According to r²SCAN, Al2 As5 In4 Sb1 (space group Cm) ((100) in-plane biaxial strain of +2%) has an average volume per atom of 28 Å3/atom.
According to MACE-MPA-0 (machine-learned potential), Mg1 O4 Si1 Zn1 (space group I2_12_12_1) has an average volume per atom of 12 Å3/atom.
At the optB88-vdW level, Al1 In2 P1 Sb2 (space group Cm) ((001) in-plane biaxial strain of +1.6%) shows an average volume per atom of 31 Å3/atom.
At the PBE level, Ba2 Nb1 O6 Pb1 (space group P4/mmm) shows an average volume per atom of 16 Å3/atom.
According to r²SCAN, L12 NbRu3 (space group Pm-3m) (-1.6% biaxial strain in the (001) plane) has an average volume per atom of 14 Å3/atom.
Measurements on unstrained Au1 Na1 Te1 (P63/mmc) find a volume of 25.54 Å³/atom (diffraction). At the vdW-DF level, Au1 Na1 Te1 (space group P6_3/mmc) (-1% strain applied along the [0001] axis) shows an average volume per atom of 28 Å3/atom.
According to PBEsol, Bi1 Nb1 O10 Sb2 (space group Pm) has an average volume per atom of 14 Å3/atom.
Experimentally, LiH (Fm-3m) has a volume of 8.16 Å³/atom (diffraction). According to PBEsol, LiH (lithium hydride) (space group Fm-3m) has an average volume per atom of 8 Å3/atom.